Calculated properties

In the lab, TiCo2Ge (Fm-3m) shows a net moment of 0.497 μB/atom (roughly, at 2 K, by SQUID magnetometry, on a polycrystal).
Q: What does mTASK give for Heusler TiCo2Ge ((110) plane strained biaxially by +2%, remaining dimensions unchanged) (remark: doubtful)?
A: The net magnetization is 0.5 μ_B/atom.

Q: What does DFT-PBEsol give for BaCu2GeS3Se (P1, #1) ((100) plane strained biaxially by +2%, remaining dimensions unchanged)?
A: The mean in-plane stress σ_∥ (positive = tensile) is 2.110 GPa.